Formula & Space group & Case & expt. & Method & Remark & Result \\
\hline
GST124 & I-4m2 & - & GeSb2Te4 (phase not stated): formation enthalpy = -92 kJ/mol & MACE-MPA-0 (machine-learned potential) & doubtful: it includes the strain energy of another functional's geometry & enthalpy of formation 0.0 eV/atom \\
cesium antimony iodide & P-3m1 & (0001) biaxial strain, ε = +0.8% & unstrained Cs3Sb2I9 (P-3m1): volume = 45.73 Å³/atom (diffraction) & DFT-PBE & - & volume per atom 50 A^3/atom \\
CaF2-type cobalt disilicide & - & (001) biaxial strain, ε = -1.5% & - & DFT (LDA) & - & min. optical phonon freq. at Γ (imag. as negative) 332.1 cm^-1 \\
O$_6$Pb$_2$TaTi & P4/mmm & under uniaxial strain of +0.8% in the [110] direction & - & DFT-PBE & - & DOS near E$_F$ (about ±0.2 eV) 0.313 states/eV per atom; DOS spin polarization near E$_F$ 23.92 %; strain energy per atom 0.328 meV per atom; uniaxial normal stress (compression negative) 1.138 GPa \\
MoNbS$_4$ & P-6m2 & - & - & PBE+D3(BJ) & - & enthalpy of formation -1.1 eV/atom \\
cubic BaSnO3 & Pm-3m & - & static permittivity = 20 (perovskite, ceramic, 293 K, at 1 MHz) & DFT-PBEsol & - & low-frequency dielectric constant 22 \\
h-boron nitride & - & (0001) plane strained biaxially by +3%, remaining dimensions unchanged & unstrained BN (h-BN, P63/mmc): band gap = 6.1 eV & DFT (LDA) & - & calculated bandgap energy 3.1 eV \\
GeNi$_2$Pt$_2$Si$_3$ & Pm & +1.5% strain along the [100] axis, no transverse cell relaxation & - & PET-OMat-S (machine-learned potential) & - & strain energy per atom 2.192 meV per atom; uniaxial normal stress (compression negative) 3.265 GPa \\
CaFe2Si4O12 & C2 & - & - & DFT (LDA) & not the ground state & net magnetic moment μ 0.5 μ_B/atom \\
TaVSe5 & I4mm & at 4 GPa & - & DFT-PBE & - & DOS near E$_F$ (about ±0.2 eV) 0.631 states/eV per atom \\
AgCd2GaO4 & P2/m & - & - & SCAN & - & calculated bandgap energy 0.0 eV \\
AgF$_6$K$_2$Ti & Fm-3m & - & - & DFT-PBE & doubtful: the average over energy may be far from the value at the Fermi level itself, and can even change the other way & DOS near E$_F$ (about ±0.2 eV) 1.010 states/eV per atom \\
portlandite CaH$_2$O$_2$ & - & (0001) biaxial strain, ε = -1.5% & - & PBE0 & - & calculated bandgap energy 6.9 eV \\
MoS$_8$V$_2$W & P-6m2 & - & - & LDA+U & - & DOS near E$_F$ (about ±0.4 eV) 0.124 states/eV per atom; DOS spin polarization near E$_F$ 9.75 %; largest on-site spin moment 1.135 Bohr magnetons \\
InN$_2$Sc & P4/mmm & - & - & DFT (LDA) & - & compression modulus 209 GPa \\
O$_4$PbSi & I-4 & - & - & GW (G0W0 from PBE) & - & calculated bandgap energy 3.6 eV \\